r²SCAN gives ordered Sn₀.₂₅Ge₀.₇₅O₂ (P2) an effective mass of electrons of 0.22 m₀.

PBEsol predicts that NaLaZr₂O₆ (P4/mmm) (at the lattice parameters of NaLaTi₂O₆) has an effective mass of electrons of 0.51 m₀.

PBE predicts that LiBiZrTiO6 (Cm) has an effective mass of electrons of 2.51 m₀.

PBE gives Pb2ZrTiO6 (P4mm) an effective mass of electrons of 0.86 m₀.

PBEsol gives YTaO₄ (P4̄m2) (at p = 4.5 GPa) (remark: doubtful) an effective mass of electrons of 0.64 m₀.

PBE predicts that cubic SrTiO3 (Pm-3m) (at 3 GPa) has an effective mass of electrons of 0.55 m₀. In experiments on SrTiO3 (Pm-3m), the electron mass is 1.5 mₑ (a cyclotron mass, at a low temperature, by quantum oscillations, on electron-doped single crystals).

r²SCAN predicts that Nb₂O₅ (Cmmm) (remark: doubtful) has an effective mass of electrons of 0.42 m₀. Measurements on Nb2O5 (phase not stated) find an electron mass of 3 m_e (density-of-states).

PBE gives KFeTe₂ (C2/c) (remark: doubtful: the gap is so narrow that the bands may be inverted) an effective mass of electrons of 1.66 m₀.